First-principles data

In2SbSe (P4/mmm) / SCAN / density of states within about 0.2 eV of the Fermi level: 0.321 states/eV per atom / mean Fermi velocity: 10.04 10⁵ m/s
O3-CoLiO2, +1.2% axial strain in the [1-100] direction / PET-MAD-S 1.6+D3(BJ) (machine-learned potential) / volume: 7.9 Å³ per atom; vs measured: unstrained CoLiO2 (R-3m): volume 8.04 Å³/atom (298 K, diffraction)
Sc2LaF3At6 (Cm) / PET-MAD-S 1.6+D3(BJ) (machine-learned potential) (remark: without LO-TO splitting) / highest zone-center phonon: 281 cm⁻¹
BC8 Si, under biaxial strain of -1.6% in the (001) plane / WC / volume: 17.7 Å³ per atom; vs measured: unstrained Si (Ia-3): volume 18.26 Å³/atom (diffraction)
CuPtMo5Nb (Pmm2) / PET-MAD-S 1.6 (machine-learned potential) / volume: 15.3 Å³ per atom
TaTi3N (Pm-3m) / SCAN / density of states within about 0.2 eV of the Fermi level: 0.532 states/eV per atom
In2Au (P4/nmm) / DFT-r2SCAN / theoretical band gap: 0.00 eV; vs measured: In2Au (Fm-3m): band gap 0 eV (a metal, no gap)
Ag2ZnTiS2Te2 (Fmm2) / DFT-HSE06 / formation energy: -0.59 eV per atom